Relaxed structures from a DFT study of Pt on Mo's site in MoSe2 (P63/mmc)

They can include metastable forms and reference structures, such as a clean host or a free molecule. Learned potentials proposed many of the starting structures, and made any amorphous part.

A periodic cell (Mo17PtSe36), relaxed in r2SCAN+rVV10 with forces of up to 0.17 eV/Å left:
54
Lattice="9.916 0 0 4.958 8.5875 0 0 0 13.0926" pbc="T T T"
Se 1.92 0.765 1.42
Se 5.002 0.917 1.593
Se 8.167 0.974 1.563
Se 6.558 3.868 1.639
Se 8.343 6.568 1.608
Se 11.562 6.622 1.637
Se 4.948 6.659 1.618
Se 3.209 3.81 1.669
Se 9.848 3.664 1.863
Pt 10.106 1.354 3.028
Mo 3.31 1.836 3.249
Mo 6.721 7.583 3.221
Mo 6.521 1.993 3.273
Mo 4.901 4.764 3.294
Mo 9.938 7.599 3.291
Mo 13.19 7.659 3.251
Mo 8.154 4.795 3.385
Mo 11.495 4.795 3.386
Se 8.364 1.139 4.783
Se 1.734 0.871 4.895
Se 4.969 0.93 4.94
Se 3.253 3.769 4.949
Se 4.963 6.723 4.89
Se 6.51 3.836 4.999
Se 8.269 6.712 4.992
Se 11.609 6.742 4.968
Se 9.849 4.017 5.12
Se 11.561 4.768 8.149
Se 3.3 1.901 8.159
Se 6.607 1.904 8.158
Se 9.914 1.901 8.159
Se 4.947 4.771 8.155
Se 8.254 4.764 8.153
Se 6.603 7.628 8.161
Se 9.915 7.629 8.156
Se 13.216 7.633 8.157
Mo 1.654 0.952 9.82
Mo 4.96 0.952 9.815
Mo 8.265 0.955 9.818
Mo 3.301 3.818 9.812
Mo 6.606 3.819 9.814
Mo 9.916 3.818 9.809
Mo 4.954 6.68 9.816
Mo 8.264 6.675 9.811
Mo 11.569 6.677 9.814
Se 3.305 1.907 11.47
Se 6.605 1.906 11.471
Se 9.913 1.906 11.475
Se 4.946 4.766 11.472
Se 8.259 4.762 11.47
Se 11.559 4.764 11.472
Se 6.607 7.619 11.469
Se 9.912 7.624 11.47
Se 13.213 7.628 11.475

A periodic cell (Mo17PtSe36, atomic moments summing to 1.7 μB), relaxed in r2SCAN+rVV10 with forces of up to 0.15 eV/Å left:
54
Lattice="9.916 0 0 4.958 8.5875 0 0 0 13.0926" pbc="T T T"
Se 1.856 0.839 1.493
Se 8.071 0.885 1.498
Se 4.962 0.899 1.568
Se 8.326 6.595 1.607
Se 11.522 6.597 1.619
Se 4.962 6.66 1.609
Se 3.267 3.836 1.661
Se 6.63 3.853 1.653
Se 9.899 3.646 1.877
Pt 9.925 1.322 3.012
Mo 6.693 7.597 3.228
Mo 13.153 7.617 3.237
Mo 3.385 1.896 3.252
Mo 6.509 1.923 3.252
Mo 4.947 4.774 3.29
Mo 9.921 7.605 3.295
Mo 8.227 4.825 3.393
Mo 11.565 4.815 3.39
Se 1.673 0.978 4.831
Se 8.266 1.033 4.815
Se 4.963 6.723 4.892
Se 4.959 0.922 4.962
Se 3.317 3.797 4.962
Se 6.578 3.809 4.973
Se 8.256 6.743 4.998
Se 11.592 6.74 4.988
Se 9.897 4.019 5.118
Se 3.301 1.903 8.16
Se 6.61 1.903 8.161
Se 9.914 1.902 8.161
Se 4.955 4.771 8.157
Se 8.259 4.766 8.154
Se 11.566 4.766 8.152
Se 6.606 7.631 8.162
Se 9.915 7.63 8.159
Se 13.221 7.632 8.16
Mo 1.655 0.954 9.822
Mo 4.961 0.954 9.816
Mo 8.267 0.955 9.821
Mo 3.308 3.819 9.814
Mo 6.612 3.819 9.815
Mo 9.918 3.818 9.811
Mo 4.96 6.68 9.818
Mo 8.266 6.676 9.814
Mo 11.572 6.677 9.814
Se 3.307 1.908 11.472
Se 6.606 1.907 11.473
Se 9.914 1.907 11.478
Se 4.954 4.766 11.474
Se 8.263 4.763 11.472
Se 11.563 4.764 11.472
Se 6.611 7.623 11.474
Se 9.914 7.624 11.471
Se 13.216 7.626 11.475

A periodic cell (Mo17PtSe36, charge +2), relaxed in r2SCAN+rVV10 with forces of up to 0.13 eV/Å left:
54
Lattice="9.916 0 0 4.958 8.5875 0 0 0 13.0926" pbc="T T T"
Se 8.298 6.702 1.503
Se 1.708 0.854 1.641
Se 4.961 0.94 1.581
Se 3.287 3.809 1.621
Se 6.591 3.82 1.589
Se 9.856 3.921 1.636
Se 4.95 6.663 1.588
Se 11.553 6.692 1.58
Se 8.34 0.999 1.722
Mo 3.339 1.875 3.271
Mo 6.535 1.942 3.269
Pt 10.11 2.025 3.269
Mo 4.96 4.773 3.27
Mo 11.554 4.82 3.269
Mo 8.14 4.915 3.268
Mo 6.67 7.455 3.27
Mo 13.214 7.547 3.269
Mo 9.899 7.627 3.269
Se 8.34 0.997 4.816
Se 1.709 0.855 4.902
Se 3.286 3.809 4.919
Se 6.594 3.818 4.948
Se 9.856 3.925 4.902
Se 4.962 0.938 4.957
Se 4.949 6.661 4.95
Se 8.299 6.702 5.035
Se 11.553 6.692 4.958
Se 3.299 1.904 8.16
Se 6.608 1.905 8.16
Se 9.913 1.905 8.161
Se 4.95 4.765 8.161
Se 8.256 4.767 8.162
Se 11.565 4.768 8.159
Se 6.605 7.631 8.164
Se 9.915 7.634 8.164
Se 13.217 7.632 8.159
Mo 1.653 0.957 9.819
Mo 4.96 0.959 9.816
Mo 8.266 0.957 9.817
Mo 3.304 3.817 9.816
Mo 6.61 3.818 9.817
Mo 9.917 3.818 9.814
Mo 4.957 6.681 9.816
Mo 8.264 6.682 9.816
Mo 11.572 6.681 9.817
Se 3.301 1.905 11.474
Se 6.607 1.905 11.473
Se 9.912 1.907 11.472
Se 4.949 4.766 11.471
Se 8.258 4.767 11.469
Se 11.562 4.767 11.473
Se 6.604 7.629 11.471
Se 9.916 7.632 11.469
Se 13.217 7.632 11.473

A periodic cell (Mo17PtSe36, charge -2), relaxed in r2SCAN+rVV10 with forces of up to 0.11 eV/Å left:
54
Lattice="9.916 0 0 4.958 8.5875 0 0 0 13.0926" pbc="T T T"
Se 1.863 0.884 1.492
Se 4.965 0.911 1.53
Se 8.066 0.912 1.498
Se 3.283 3.857 1.641
Se 6.615 3.878 1.631
Se 8.325 6.596 1.61
Se 11.521 6.602 1.6
Se 4.969 6.697 1.605
Se 9.908 3.598 1.904
Pt 9.919 1.256 3.024
Mo 3.442 1.937 3.244
Mo 6.468 1.964 3.242
Mo 6.722 7.631 3.222
Mo 13.124 7.624 3.226
Mo 4.949 4.806 3.276
Mo 9.928 7.614 3.283
Mo 8.218 4.81 3.374
Mo 11.582 4.825 3.363
Se 1.682 1.035 4.803
Se 8.248 1.062 4.79
Se 3.326 3.829 4.943
Se 4.965 6.754 4.883
Se 4.969 0.929 4.98
Se 6.561 3.841 4.959
Se 8.26 6.735 4.972
Se 11.584 6.729 4.978
Se 9.898 3.968 5.115
Se 3.305 1.92 8.139
Se 6.613 1.921 8.141
Se 9.915 1.917 8.137
Se 4.957 4.792 8.132
Se 8.262 4.78 8.13
Se 11.568 4.78 8.127
Se 6.607 7.648 8.14
Se 9.918 7.644 8.136
Se 13.223 7.649 8.137
Mo 1.656 0.97 9.803
Mo 4.963 0.969 9.798
Mo 8.268 0.969 9.804
Mo 3.308 3.836 9.797
Mo 6.611 3.836 9.798
Mo 9.919 3.831 9.792
Mo 4.96 6.695 9.799
Mo 8.267 6.687 9.794
Mo 11.573 6.687 9.795
Se 3.31 1.925 11.456
Se 6.609 1.925 11.458
Se 9.917 1.921 11.464
Se 4.956 4.785 11.461
Se 8.266 4.777 11.459
Se 11.563 4.778 11.459
Se 6.614 7.64 11.457
Se 9.917 7.638 11.453
Se 13.218 7.642 11.46

A periodic cell (Mo17PtSe36, charge -2, atomic moments summing to 1.8 μB), relaxed in r2SCAN+rVV10:
54
Lattice="9.916 0 0 4.958 8.5875 0 0 0 13.0926" pbc="T T T"
Se 1.86 0.872 1.498
Se 4.991 0.896 1.468
Se 8.097 0.936 1.512
Se 6.624 3.862 1.645
Se 8.331 6.616 1.599
Se 4.956 6.668 1.604
Se 11.534 6.654 1.575
Se 3.226 3.817 1.671
Se 9.911 3.67 1.877
Pt 9.939 1.28 3.048
Mo 3.49 1.822 3.233
Mo 6.443 1.919 3.236
Mo 6.709 7.606 3.22
Mo 13.145 7.634 3.227
Mo 4.935 4.775 3.271
Mo 9.94 7.655 3.277
Mo 8.232 4.846 3.369
Mo 11.523 4.909 3.351
Se 1.708 0.998 4.812
Se 8.249 1.066 4.799
Se 3.264 3.785 4.903
Se 6.57 3.829 4.941
Se 4.96 6.719 4.876
Se 4.986 0.924 5.03
Se 8.264 6.755 4.973
Se 11.591 6.775 4.989
Se 9.893 4.008 5.113
Se 3.304 1.92 8.141
Se 6.614 1.921 8.143
Se 9.917 1.918 8.14
Se 4.955 4.786 8.135
Se 8.261 4.781 8.132
Se 11.569 4.781 8.133
Se 6.605 7.645 8.141
Se 9.917 7.644 8.141
Se 13.225 7.649 8.139
Mo 1.657 0.967 9.804
Mo 4.96 0.968 9.8
Mo 8.27 0.968 9.805
Mo 3.309 3.833 9.802
Mo 6.61 3.837 9.802
Mo 9.918 3.834 9.794
Mo 4.958 6.692 9.802
Mo 8.263 6.688 9.797
Mo 11.574 6.691 9.798
Se 3.309 1.922 11.459
Se 6.609 1.923 11.459
Se 9.919 1.923 11.465
Se 4.955 4.784 11.466
Se 8.266 4.778 11.461
Se 11.563 4.779 11.463
Se 6.612 7.638 11.461
Se 9.916 7.639 11.454
Se 13.219 7.642 11.461

A periodic cell (Mo17PtSe36, charge -1, atomic moments summing to 0.9 μB), relaxed in r2SCAN+rVV10 with forces of up to 0.21 eV/Å left:
54
Lattice="9.916 0 0 4.958 8.5875 0 0 0 13.0926" pbc="T T T"
Se 1.896 0.828 1.475
Se 4.983 0.888 1.54
Se 8.079 0.918 1.528
Se 6.606 3.861 1.645
Se 8.337 6.574 1.614
Se 11.534 6.601 1.618
Se 4.959 6.669 1.618
Se 3.257 3.823 1.658
Se 9.897 3.607 1.901
Pt 9.965 1.272 3.026
Mo 3.427 1.876 3.248
Mo 6.721 7.599 3.222
Mo 13.145 7.624 3.24
Mo 6.467 1.95 3.257
Mo 4.937 4.773 3.288
Mo 9.933 7.605 3.292
Mo 8.198 4.796 3.392
Mo 11.553 4.809 3.375
Se 1.71 0.968 4.829
Se 8.273 1.072 4.793
Se 3.302 3.784 4.946
Se 4.966 6.73 4.883
Se 4.971 0.906 4.99
Se 6.547 3.826 4.98
Se 8.265 6.724 4.986
Se 11.59 6.721 4.983
Se 9.881 3.983 5.123
Se 8.261 4.76 8.146
Se 11.566 4.762 8.144
Se 3.305 1.899 8.156
Se 6.612 1.901 8.156
Se 9.917 1.898 8.154
Se 4.954 4.769 8.15
Se 6.607 7.626 8.157
Se 9.918 7.624 8.152
Se 13.222 7.629 8.155
Mo 1.657 0.95 9.817
Mo 4.964 0.948 9.813
Mo 8.269 0.952 9.817
Mo 3.308 3.815 9.811
Mo 6.612 3.817 9.813
Mo 9.92 3.814 9.807
Mo 4.96 6.676 9.815
Mo 8.268 6.669 9.809
Mo 11.574 6.671 9.811
Se 3.309 1.903 11.47
Se 6.609 1.904 11.471
Se 9.917 1.902 11.475
Se 4.953 4.764 11.473
Se 8.265 4.758 11.47
Se 11.564 4.759 11.471
Se 6.613 7.619 11.472
Se 9.916 7.618 11.468
Se 13.217 7.624 11.474

A periodic cell (Mo17PtSe36, charge -1, atomic moments summing to 2.6 μB), relaxed in r2SCAN+rVV10:
54
Lattice="9.916 0 0 4.958 8.5875 0 0 0 13.0926" pbc="T T T"
Se 1.83 0.848 1.505
Se 4.978 0.893 1.536
Se 8.099 0.888 1.494
Se 4.953 6.637 1.603
Se 8.322 6.61 1.605
Se 11.527 6.628 1.588
Se 3.24 3.808 1.677
Se 6.64 3.834 1.66
Se 9.914 3.675 1.867
Pt 9.914 1.288 3.046
Mo 3.419 1.826 3.246
Mo 6.516 1.889 3.247
Mo 6.683 7.577 3.229
Mo 13.157 7.603 3.234
Mo 4.946 4.762 3.284
Mo 9.931 7.622 3.289
Mo 8.267 4.839 3.374
Mo 11.533 4.882 3.37
Se 1.675 0.971 4.83
Se 8.259 1.018 4.833
Se 3.282 3.773 4.928
Se 6.596 3.797 4.945
Se 4.956 6.692 4.895
Se 4.976 0.92 4.984
Se 8.257 6.74 4.984
Se 11.593 6.762 4.998
Se 9.911 4.012 5.122
Se 3.304 1.9 8.157
Se 6.614 1.9 8.158
Se 9.918 1.899 8.158
Se 4.957 4.764 8.153
Se 8.26 4.762 8.153
Se 11.57 4.762 8.152
Se 6.607 7.627 8.158
Se 9.917 7.625 8.158
Se 13.226 7.628 8.156
Mo 1.657 0.949 9.819
Mo 4.962 0.949 9.814
Mo 8.27 0.95 9.82
Mo 3.309 3.813 9.816
Mo 6.612 3.814 9.817
Mo 9.919 3.814 9.81
Mo 4.961 6.672 9.816
Mo 8.266 6.67 9.813
Mo 11.575 6.671 9.813
Se 3.31 1.903 11.471
Se 6.61 1.903 11.472
Se 9.919 1.903 11.478
Se 4.957 4.762 11.477
Se 8.267 4.759 11.475
Se 11.565 4.76 11.476
Se 6.613 7.619 11.472
Se 9.917 7.621 11.469
Se 13.221 7.621 11.473

A periodic cell (Mo17PtSe36, charge +1, atomic moments summing to 0.9 μB), relaxed in r2SCAN+rVV10:
54
Lattice="9.916 0 0 4.958 8.5875 0 0 0 13.0926" pbc="T T T"
Se 1.869 0.783 1.442
Se 8.158 0.929 1.528
Se 4.981 0.909 1.59
Se 6.599 3.843 1.648
Se 4.954 6.638 1.601
Se 8.334 6.58 1.603
Se 11.553 6.614 1.631
Se 3.228 3.808 1.663
Se 9.876 3.691 1.827
Pt 10.047 1.396 3.017
Mo 3.305 1.84 3.248
Mo 6.695 7.579 3.222
Mo 13.196 7.638 3.242
Mo 6.539 1.939 3.261
Mo 4.926 4.752 3.289
Mo 9.935 7.6 3.291
Mo 8.208 4.811 3.392
Mo 11.516 4.795 3.386
Se 8.334 1.078 4.807
Se 1.694 0.901 4.876
Se 4.96 0.928 4.935
Se 4.962 6.701 4.898
Se 3.27 3.775 4.955
Se 6.553 3.811 4.984
Se 8.262 6.727 4.993
Se 11.613 6.742 4.969
Se 9.874 4.042 5.131
Se 3.302 1.895 8.156
Se 6.611 1.896 8.156
Se 9.917 1.896 8.159
Se 4.952 4.764 8.156
Se 8.257 4.76 8.159
Se 11.567 4.763 8.155
Se 6.607 7.624 8.16
Se 9.917 7.623 8.158
Se 13.221 7.628 8.156
Mo 1.655 0.947 9.818
Mo 4.961 0.946 9.812
Mo 8.267 0.948 9.816
Mo 3.305 3.811 9.811
Mo 6.609 3.81 9.812
Mo 9.918 3.811 9.809
Mo 4.957 6.673 9.813
Mo 8.266 6.669 9.812
Mo 11.572 6.672 9.812
Se 3.309 1.901 11.466
Se 6.607 1.9 11.467
Se 9.916 1.9 11.474
Se 4.952 4.76 11.47
Se 8.263 4.755 11.468
Se 11.563 4.759 11.47
Se 6.61 7.614 11.466
Se 9.915 7.62 11.468
Se 13.218 7.622 11.471

A periodic cell (Mo17PtSe36, charge +1, atomic moments summing to 2.7 μB), relaxed in r2SCAN+rVV10:
54
Lattice="9.916 0 0 4.958 8.5875 0 0 0 13.0926" pbc="T T T"
Se 1.679 0.923 1.642
Se 4.958 0.938 1.575
Se 3.312 3.823 1.612
Se 6.612 3.826 1.609
Se 9.903 3.861 1.64
Se 4.964 6.678 1.609
Se 8.293 6.697 1.562
Se 11.55 6.689 1.571
Se 8.255 0.95 1.665
Mo 3.363 1.908 3.271
Mo 6.532 1.917 3.272
Pt 9.951 1.935 3.27
Mo 4.958 4.771 3.27
Mo 11.597 4.826 3.27
Mo 8.222 4.854 3.271
Mo 6.66 7.555 3.269
Mo 9.913 7.631 3.27
Mo 13.186 7.558 3.269
Se 1.678 0.924 4.898
Se 8.256 0.949 4.875
Se 3.311 3.823 4.928
Se 6.613 3.826 4.931
Se 9.903 3.862 4.9
Se 4.964 6.677 4.93
Se 4.956 0.937 4.967
Se 8.292 6.699 4.978
Se 11.552 6.69 4.968
Se 3.303 1.907 8.159
Se 6.609 1.906 8.159
Se 9.914 1.907 8.16
Se 4.956 4.77 8.16
Se 8.263 4.769 8.159
Se 11.567 4.769 8.159
Se 6.609 7.633 8.16
Se 9.915 7.633 8.161
Se 13.219 7.633 8.158
Mo 1.656 0.958 9.816
Mo 4.962 0.959 9.816
Mo 8.267 0.958 9.816
Mo 3.309 3.82 9.816
Mo 6.615 3.82 9.816
Mo 9.92 3.82 9.815
Mo 4.961 6.684 9.816
Mo 8.267 6.683 9.816
Mo 11.573 6.683 9.816
Se 3.303 1.907 11.473
Se 6.61 1.907 11.473
Se 9.914 1.907 11.471
Se 4.957 4.77 11.471
Se 8.262 4.769 11.472
Se 11.566 4.769 11.473
Se 6.609 7.633 11.472
Se 9.916 7.632 11.47
Se 13.219 7.633 11.472

A periodic cell (Mo17PtSe36, charge +2), relaxed in r2SCAN+rVV10 with forces of up to 0.16 eV/Å left:
54
Lattice="9.916 0 0 4.958 8.5875 0 0 0 13.0926" pbc="T T T"
Se 8.284 6.716 1.525
Se 4.957 0.95 1.589
Se 3.285 3.8 1.624
Se 6.62 3.803 1.604
Se 9.877 3.964 1.6
Se 4.951 6.617 1.584
Se 11.545 6.701 1.582
Se 1.645 0.881 1.676
Se 8.355 0.95 1.717
Mo 3.332 1.88 3.276
Mo 6.566 1.914 3.274
Pt 10.015 2.118 3.273
Mo 4.961 4.747 3.274
Mo 11.549 4.82 3.273
Mo 8.194 4.899 3.273
Mo 6.627 7.447 3.274
Mo 13.227 7.508 3.272
Mo 9.894 7.646 3.274
Se 8.356 0.95 4.828
Se 1.646 0.881 4.878
Se 3.284 3.801 4.925
Se 6.623 3.802 4.943
Se 9.879 3.966 4.945
Se 4.959 0.949 4.959
Se 4.951 6.616 4.961
Se 8.284 6.716 5.023
Se 11.547 6.702 4.964
Se 3.3 1.902 8.163
Se 6.609 1.901 8.163
Se 9.914 1.905 8.165
Se 4.953 4.762 8.167
Se 8.258 4.766 8.165
Se 11.567 4.767 8.164
Se 6.607 7.631 8.167
Se 9.915 7.633 8.167
Se 13.22 7.629 8.164
Mo 1.654 0.956 9.822
Mo 4.961 0.957 9.819
Mo 8.267 0.955 9.82
Mo 3.307 3.815 9.821
Mo 6.613 3.813 9.821
Mo 9.919 3.818 9.818
Mo 4.961 6.678 9.82
Mo 8.266 6.681 9.82
Mo 11.574 6.681 9.821
Se 3.302 1.903 11.479
Se 6.609 1.901 11.477
Se 9.912 1.906 11.475
Se 4.953 4.762 11.475
Se 8.26 4.766 11.473
Se 11.565 4.766 11.476
Se 6.606 7.629 11.476
Se 9.916 7.631 11.473
Se 13.22 7.63 11.477

A periodic cell (Mo17PtSe36, charge +1, atomic moments summing to 0.7 μB), relaxed in r2SCAN+rVV10:
54
Lattice="9.916 0 0 4.958 8.5875 0 0 0 13.0926" pbc="T T T"
Se 1.685 0.846 1.552
Se 4.984 0.974 1.591
Se 3.249 3.791 1.619
Se 6.641 3.807 1.638
Se 9.895 3.966 1.602
Se 4.934 6.586 1.568
Se 8.275 6.705 1.56
Se 11.547 6.718 1.592
Se 8.401 0.931 1.7
Mo 3.298 1.863 3.237
Mo 6.57 7.504 3.222
Mo 6.615 1.883 3.276
Mo 4.934 4.732 3.266
Mo 11.515 4.83 3.284
Mo 8.274 4.885 3.302
Mo 13.243 7.513 3.269
Mo 9.897 7.678 3.265
Pt 9.679 2.292 3.387
Se 1.525 0.953 4.767
Se 8.296 0.904 4.915
Se 4.94 0.98 4.928
Se 3.257 3.774 4.908
Se 6.612 3.811 4.924
Se 4.954 6.602 4.935
Se 11.553 6.736 4.957
Se 8.233 6.771 4.965
Se 9.893 4.077 5.056
Se 3.302 1.9 8.161
Se 6.612 1.901 8.161
Se 9.917 1.907 8.16
Se 4.958 4.76 8.165
Se 8.258 4.77 8.167
Se 11.574 4.769 8.166
Se 6.608 7.632 8.165
Se 9.916 7.632 8.166
Se 13.225 7.628 8.165
Mo 1.655 0.955 9.822
Mo 4.962 0.955 9.82
Mo 8.27 0.955 9.819
Mo 3.31 3.811 9.821
Mo 6.614 3.811 9.821
Mo 9.92 3.818 9.817
Mo 4.962 6.674 9.821
Mo 8.266 6.682 9.822
Mo 11.575 6.681 9.821
Se 3.305 1.901 11.479
Se 6.615 1.9 11.479
Se 9.915 1.908 11.475
Se 4.958 4.759 11.477
Se 8.262 4.767 11.473
Se 11.569 4.767 11.475
Se 6.608 7.63 11.477
Se 9.919 7.632 11.475
Se 13.224 7.63 11.477

A periodic cell (Mo17PtSe36, charge +1, atomic moments summing to 0.9 μB), relaxed in r2SCAN+rVV10 with forces of up to 0.12 eV/Å left:
54
Lattice="9.916 0 0 4.958 8.5875 0 0 0 13.0926" pbc="T T T"
Se 8.293 6.699 1.526
Se 1.706 0.857 1.632
Se 4.972 0.939 1.578
Se 3.268 3.8 1.622
Se 6.579 3.828 1.602
Se 9.857 3.916 1.629
Se 4.952 6.645 1.598
Se 11.555 6.701 1.577
Se 8.375 1.017 1.745
Mo 3.343 1.864 3.27
Mo 6.533 1.942 3.272
Pt 10.157 2.052 3.27
Mo 4.932 4.756 3.27
Mo 11.545 4.83 3.269
Mo 8.145 4.891 3.27
Mo 6.651 7.47 3.269
Mo 13.213 7.545 3.267
Mo 9.908 7.632 3.27
Se 8.375 1.017 4.795
Se 1.705 0.858 4.908
Se 3.268 3.8 4.917
Se 6.58 3.829 4.94
Se 9.858 3.918 4.909
Se 4.95 6.645 4.94
Se 4.97 0.937 4.962
Se 8.293 6.699 5.013
Se 11.558 6.702 4.961
Se 3.299 1.904 8.159
Se 6.607 1.905 8.159
Se 9.912 1.905 8.16
Se 4.949 4.765 8.16
Se 8.256 4.766 8.161
Se 11.563 4.768 8.158
Se 6.604 7.629 8.162
Se 9.914 7.633 8.162
Se 13.217 7.632 8.158
Mo 1.652 0.956 9.816
Mo 4.96 0.958 9.816
Mo 8.266 0.957 9.816
Mo 3.303 3.817 9.816
Mo 6.608 3.817 9.817
Mo 9.916 3.818 9.815
Mo 4.956 6.679 9.815
Mo 8.264 6.681 9.816
Mo 11.571 6.681 9.816
Se 3.3 1.904 11.474
Se 6.608 1.905 11.474
Se 9.912 1.905 11.472
Se 4.948 4.766 11.472
Se 8.257 4.767 11.47
Se 11.562 4.767 11.473
Se 6.603 7.629 11.471
Se 9.915 7.631 11.47
Se 13.217 7.632 11.473

A periodic cell (Mo17PtSe36), relaxed in r2SCAN+rVV10:
54
Lattice="9.916 0 0 4.958 8.5875 0 0 0 13.0926" pbc="T T T"
Se 8.149 0.813 1.532
Se 9.924 4.048 1.488
Se 11.522 6.709 1.534
Se 4.879 0.948 1.633
Se 6.591 3.808 1.618
Se 8.216 6.763 1.616
Se 3.276 3.755 1.658
Se 4.99 6.651 1.654
Se 1.495 0.996 1.873
Pt 9.437 2.221 3.036
Mo 6.578 1.84 3.245
Mo 8.286 4.849 3.225
Mo 4.94 4.743 3.294
Mo 11.597 4.885 3.255
Mo 13.17 7.469 3.257
Mo 9.913 7.634 3.293
Mo 3.311 1.854 3.369
Mo 6.617 7.541 3.405
Se 8.358 0.887 4.807
Se 9.953 3.847 4.836
Se 3.268 3.799 4.95
Se 6.649 3.781 4.891
Se 5 0.938 4.968
Se 4.935 6.614 4.984
Se 8.319 6.621 4.989
Se 11.537 6.697 5.005
Se 1.808 0.786 5.136
Se 3.303 1.912 8.164
Se 6.611 1.907 8.163
Se 9.912 1.911 8.165
Se 4.959 4.766 8.164
Se 8.261 4.768 8.167
Se 11.564 4.77 8.165
Se 6.606 7.63 8.164
Se 9.911 7.64 8.167
Se 13.221 7.638 8.165
Mo 1.653 0.958 9.818
Mo 4.958 0.962 9.822
Mo 8.267 0.96 9.826
Mo 3.308 3.82 9.823
Mo 6.612 3.817 9.822
Mo 9.916 3.82 9.826
Mo 4.961 6.679 9.822
Mo 8.262 6.684 9.821
Mo 11.57 6.685 9.819
Se 3.298 1.907 11.482
Se 6.607 1.908 11.482
Se 9.917 1.908 11.485
Se 4.957 4.769 11.482
Se 8.255 4.774 11.478
Se 11.572 4.774 11.474
Se 6.606 7.637 11.479
Se 9.912 7.636 11.476
Se 13.222 7.629 11.475

A periodic cell (Mo17PtSe36, charge -2), relaxed in r2SCAN+rVV10 with forces of up to 0.12 eV/Å left:
54
Lattice="9.916 0 0 4.958 8.5875 0 0 0 13.0926" pbc="T T T"
Se 4.967 0.903 1.549
Se 1.792 0.943 1.616
Se 8.141 0.977 1.619
Se 3.307 3.833 1.623
Se 6.584 3.849 1.607
Se 9.886 3.773 1.649
Se 11.55 6.636 1.592
Se 4.968 6.718 1.639
Se 8.296 6.653 1.579
Pt 9.919 1.202 3.27
Mo 3.442 1.926 3.275
Mo 6.462 1.953 3.273
Mo 4.949 4.791 3.272
Mo 8.206 4.808 3.274
Mo 11.581 4.789 3.277
Mo 6.739 7.621 3.273
Mo 9.921 7.591 3.274
Mo 13.119 7.619 3.272
Se 1.787 0.945 4.931
Se 8.144 0.983 4.919
Se 3.31 3.835 4.927
Se 9.888 3.78 4.908
Se 6.583 3.85 4.938
Se 4.967 6.717 4.908
Se 4.965 0.9 4.998
Se 11.551 6.638 4.955
Se 8.295 6.653 4.968
Se 11.561 4.765 8.148
Se 3.307 1.909 8.162
Se 6.609 1.909 8.163
Se 9.914 1.909 8.155
Se 4.955 4.776 8.152
Se 8.264 4.765 8.15
Se 6.607 7.629 8.16
Se 9.917 7.631 8.159
Se 13.218 7.631 8.157
Mo 1.656 0.957 9.818
Mo 4.963 0.956 9.822
Mo 8.268 0.957 9.819
Mo 3.305 3.824 9.819
Mo 6.612 3.824 9.819
Mo 9.918 3.822 9.819
Mo 4.959 6.682 9.82
Mo 8.266 6.674 9.818
Mo 11.571 6.672 9.819
Se 3.304 1.909 11.479
Se 6.612 1.908 11.48
Se 9.915 1.907 11.48
Se 4.954 4.773 11.483
Se 8.263 4.764 11.487
Se 11.56 4.765 11.488
Se 6.61 7.63 11.478
Se 9.915 7.624 11.479
Se 13.217 7.632 11.481

A periodic cell (Mo17PtSe36), relaxed in r2SCAN+rVV10 with forces of up to 0.15 eV/Å left:
54
Lattice="9.916 0 0 4.958 8.5875 0 0 0 13.0926" pbc="T T T"
Se 1.884 0.846 1.468
Se 4.974 0.906 1.53
Se 8.082 0.921 1.52
Se 3.263 3.839 1.642
Se 6.631 3.867 1.642
Se 8.33 6.603 1.598
Se 11.532 6.622 1.613
Se 4.957 6.674 1.601
Se 9.899 3.67 1.869
Pt 9.96 1.339 3.011
Mo 3.417 1.892 3.24
Mo 6.47 1.952 3.245
Mo 6.705 7.616 3.209
Mo 13.158 7.636 3.229
Mo 4.949 4.778 3.278
Mo 9.925 7.631 3.281
Mo 8.208 4.838 3.399
Mo 11.554 4.814 3.358
Se 1.71 0.974 4.821
Se 8.263 1.063 4.791
Se 3.304 3.801 4.941
Se 4.966 6.739 4.874
Se 4.963 0.923 4.982
Se 6.564 3.833 4.976
Se 11.587 6.731 4.962
Se 8.255 6.774 4.984
Se 9.869 4.043 5.109
Se 3.303 1.916 8.143
Se 6.611 1.918 8.142
Se 9.916 1.915 8.142
Se 4.955 4.786 8.139
Se 8.26 4.781 8.136
Se 11.568 4.781 8.136
Se 6.606 7.645 8.144
Se 9.918 7.642 8.141
Se 13.22 7.645 8.141
Mo 1.656 0.968 9.804
Mo 4.963 0.967 9.798
Mo 8.268 0.969 9.801
Mo 3.309 3.833 9.797
Mo 6.612 3.834 9.797
Mo 9.92 3.832 9.792
Mo 4.96 6.694 9.8
Mo 8.267 6.691 9.795
Mo 11.574 6.69 9.798
Se 3.308 1.921 11.454
Se 6.607 1.921 11.453
Se 9.915 1.92 11.459
Se 4.955 4.781 11.457
Se 8.264 4.777 11.453
Se 11.565 4.776 11.455
Se 6.611 7.638 11.456
Se 9.916 7.637 11.453
Se 13.218 7.641 11.457
